First-principles data

Calculations on Mg3B5C [P-6m2] with anisotropic Eliashberg theory in PBEsol yield a Tc (aniso. Eliashberg) of 16.9 K.
Calculations on Zr2YN3 [I4/mmm] with anisotropic Eliashberg theory in PBEsol yield a Tc (aniso. Eliashberg) of 5.1 K.
Calculations on RuLi2Si3 [P6_3/mmc] with anisotropic Eliashberg theory in PBEsol yield a Tc (aniso. Eliashberg) of 16.6 K.
With anisotropic Eliashberg theory in PBEsol, we obtain for Ba4HgSi [P21/m] a Tc (aniso. Eliashberg) of 1.8 K.
Calculations on Sn4Pa [I4/m] with anisotropic Eliashberg theory in PBEsol yield a Tc (aniso. Eliashberg) of 0.0 K.
With anisotropic Eliashberg theory in PBEsol, we obtain for MoVSc2C4 [R-3m] a Tc (aniso. Eliashberg) of 1.7 K.
With anisotropic Eliashberg theory in PBEsol, we obtain for Pd5BH4 [C2/m] a Tc (aniso. Eliashberg) of 0.5 K.
With anisotropic Eliashberg theory in PBEsol, we obtain for Nb5C4N [C2/m] a Tc (aniso. Eliashberg) of 15.5 K.
Calculations on lutetium nickel borocarbide (LuNi2B2C) [I4/mmm] with anisotropic Eliashberg theory in PBEsol yield a Tc (aniso. Eliashberg) of 13.9 K. When it is measured, the superconducting temperature is 17 K.
With anisotropic Eliashberg theory in PBEsol, we obtain for SrBa3Si8 [P-3m1] a Tc (aniso. Eliashberg) of 0.0 K.
Calculations on Be6Cu7 [R-3m] with anisotropic Eliashberg theory in PBEsol yield a Tc (aniso. Eliashberg) of 0.6 K.
With anisotropic Eliashberg theory in PBEsol, we obtain for Pd6PH3 [P4mm] a Tc (aniso. Eliashberg) of 0.6 K.
Calculations on Sn2MoNb4Ti [P-4m2] with anisotropic Eliashberg theory in PBEsol yield a Tc (aniso. Eliashberg) of 20.9 K.
Calculations on Ti3VMoC5 [R3m] with anisotropic Eliashberg theory in PBEsol yield a Tc (aniso. Eliashberg) of 4.3 K.
With anisotropic Eliashberg theory in PBEsol, we obtain for BaLa5In2 [P4/mmm] a Tc (aniso. Eliashberg) of 6.6 K.
With anisotropic Eliashberg theory in PBEsol, we obtain for Th4CSe3 [R-3m] a Tc (aniso. Eliashberg) of 0.2 K.
With anisotropic Eliashberg theory in PBEsol, we obtain for Zr2ScN3 [P-3m1] a Tc (aniso. Eliashberg) of 5.1 K.
Calculations on Pb5Hg11Ca2 [P3m1] with anisotropic Eliashberg theory in PBEsol yield a Tc (aniso. Eliashberg) of 2.8 K.
Calculations on Bi3Pd [Pnma] with anisotropic Eliashberg theory in PBEsol yield a Tc (aniso. Eliashberg) of 3.3 K.
With anisotropic Eliashberg theory in PBEsol, we obtain for In2SbTe4 [R-3m] a Tc (aniso. Eliashberg) of 0.5 K.
With anisotropic Eliashberg theory in PBEsol, we obtain for Al7Li [Fm-3m] a Tc (aniso. Eliashberg) of 0.6 K.
Calculations on trigonal BaSi2 [P-3m1] with anisotropic Eliashberg theory in PBEsol yield a Tc (aniso. Eliashberg) of 0.4 K. Experiment gives it a superconducting temperature of 6.8 K (at the onset, from the electrical resistivity).
Calculations on Zr3Mo3SiC5 [R3m] with anisotropic Eliashberg theory in PBEsol yield a Tc (aniso. Eliashberg) of 10.6 K.
Calculations on CaMo6S8 [R-3] with anisotropic Eliashberg theory in PBEsol yield a Tc (aniso. Eliashberg) of 10.5 K. In the lab, CaMo6S8 (R-3) shows a superconducting temperature of 8 K (Chevrel phase).
With anisotropic Eliashberg theory in PBEsol, we obtain for Nb4C3N [Pm-3m] a Tc (aniso. Eliashberg) of 20.0 K.
With anisotropic Eliashberg theory in PBEsol, we obtain for ScAsS [P3m1] a Tc (aniso. Eliashberg) of 1.9 K.
Calculations on MoV5Ge2 [P-4m2] with anisotropic Eliashberg theory in PBEsol yield a Tc (aniso. Eliashberg) of 24.5 K.
With anisotropic Eliashberg theory in PBEsol, we obtain for V2TiC3 [P-3m1] a Tc (aniso. Eliashberg) of 9.9 K.
Calculations on ScV2MoC3H [R3m] with anisotropic Eliashberg theory in PBEsol yield a Tc (aniso. Eliashberg) of 11.1 K.
Calculations on Cu2LiSi [Fm-3m] with anisotropic Eliashberg theory in PBEsol yield a Tc (aniso. Eliashberg) of 0.0 K.
With anisotropic Eliashberg theory in PBEsol, we obtain for YTbSe2 [R-3m] a Tc (aniso. Eliashberg) of 3.7 K.